DFT results

Calculations on the (11-20) surface of Al2GaP2As in P3m1 (3.9 Å film) with SCAN (remark: doubtful: it includes the strain energy of another functional's geometry) yield a surface energy γ of 0.75 J/m2.
With PET-OMat-S (machine-learned potential), we obtain for ThOs$_{2}$Si$_{2}$(100) in I4/mmm (thickness t = 8.4 Å) a surface energy γ of 2.09 J/m2.
Calculations on a (110) film of GaAs (about 8 Å thick, with Sb for the outermost As) with DFT-PBEsol yield an electron affinity χ of 3.98 eV.
Calculations on the (001) surface of rock-salt TiC in Fm-3m (13.0 Å film) with DFT-PBE yield a surface energy γ of 1.61 J/m2. Experiment gives TiC (Fm-3m) a mean surface energy of 1.19 J/m² (face).
With HSE06@PBE, we obtain for 2H-WTe$_{2}$ in P6$_{3}$/mmc a computed smallest valence-to-conduction band gap at the same k-point of 1.423 eV.
Calculations on a thin (110)-oriented layer of LiPd$_{2}$Sn (~9 Å thick) with DFT (r2SCAN) (remark: doubtful) yield a density of states N(E) averaged over approximately E$_{F}$ ± 0.2 eV of 0.315 states/eV per atom.
Calculations on B3 AlAs(110) (thickness t = 18.1 Å) with MS2 (remark: doubtful: it includes the strain energy of another functional's geometry) yield a surface energy γ of 0.90 J/m2.
Calculations on YScInN3 in P-3m1 with DFT-PBEsol yield a unit-cell parameter a of 3.322 Å and a unit-cell parameter c of 15.90 Å.
Calculations on VW$_{2}$Si$_{6}$ in Fmmm with SevenNet-0 (machine-learned potential) yield a formation energy from the elements of -0.44 eV/atom.
With DFT-PBEsol, we obtain for WSi$_{3}$C$_{4}$ in P$\bar{4}$3m a density of states N(E) averaged over approximately E$_{F}$ ± 0.4 eV of 0.520 states/eV per atom, an isotropic shear modulus μ (Hill approximation) of 100.7 GPa, an isotropic Young's modulus in the Voigt–Reuss–Hill (VRH) scheme of 260.0 GPa, a maximum zone-centre vibrational frequency of the computational cell of 817.2 cm-1, an E$_{mix}$ (ref. SiC and WC, both F$\bar{4}$3m) of 324.4 meV/atom and a ν$_{H}$ of 0.292.
Calculations on rock-salt BaTe(110) (thickness t = 12.5 Å) with hybrid DFT (HSE06) yield a computed smallest valence-to-conduction band gap at the same k-point of 1.949 eV.
With DFT-PBEsol, we obtain for TiNiCd in P$\bar{6}$2m a density of states N(E) averaged over approximately E$_{F}$ ± 0.4 eV of 0.946 states/eV per atom.
Calculations on PdNi$_{3}$ in Pmmn with PET-OMat-S (machine-learned potential) yield a bulk modulus K of 186 GPa.
Calculations on HfMoAs$_{4}$(010) in Cm (thickness t = 6.7 Å) with DFT-PBEsol yield a surface energy γ of 1.64 J/m2.
With PBE+D3(BJ), we obtain for a sheet of Mo2S3Te in Cm (1 layer) a directionally averaged hole effective mass (harmonic mean) of 1.860 m_e.
With DFT (r2SCAN), we obtain for a thin (111)-oriented layer of Au (approximately 12 Å thick, with Al on the outermost Au sites) a density of states N(E) averaged over approximately E$_{F}$ ± 0.2 eV of 0.382 states/eV per atom.
Calculations on neutral Te on the Se site (6-fold site) in a sheet of Sb$_{4}$SSe$_{2}$Te$_{3}$ (20-site supercell, all Δμ = 0 relative to the elemental phases) with DFT-PBEsol yield an E$_{f}$ of 0.34 eV.
Calculations on GaAlNAs in P3m1 with DFT-PBEsol yield a unit-cell parameter a of 3.565 Å, a unit-cell parameter c of 5.991 Å, a ρ of 4.675 g cm⁻³, an average nearest-neighbor distance of 2.060 Å and a shortest interatomic contact of 1.881 Å.
With DFT (r2SCAN), we obtain for cubic BAs(110) (thickness t = 5.1 Å) an average nearest-neighbor distance of 2.042 Å, a film thickness measured between the outermost atomic centers of 3.780 Å and a shortest interatomic contact of 2.028 Å.
Calculations on a neutral O interstitial in HfZr$_{2}$S$_{6}$ in P$\bar{3}$m1 (cell size N$_{atoms}$ = 36) with r2SCAN+D3(BJ) yield a computed maximum bandgap in the neighbourhood of the Fermi energy of 0.938 eV and a computed energy gap between occupied and unoccupied states of 0.938 eV.
With DFT-PBEsol, we obtain for WMoGeSi$_{3}$(110) in P4mm (thickness t = 6.8 Å) an average nearest-neighbor distance of 2.536 Å, a film thickness measured between the outermost atomic centers of 5.011 Å and a shortest interatomic contact of 2.489 Å.
With DFT (LDA), we obtain for ZrSiC$_{2}$(11$\bar{2}$0) in P3m1 (thickness t = 8.3 Å) (remark: doubtful: it includes the strain energy of another functional's geometry) a surface energy γ of 1.53 J/m2.
With optB88-vdW, we obtain for a neutral Al-site vacancy in B2 IrAl in Pm$\bar{3}$m (in the aluminum-rich limit, using a cell of 32 atoms) (remark: doubtful: it includes the strain energy of another functional's geometry) an E$_{f}$ of 1.62 eV.
With PBE+D3(BJ), we obtain for 3R-WS$_{2}$ in R3m a volume of 17.4 A^3/atom. In the lab, it shows a volume of 17.74 Å³/atom (diffraction).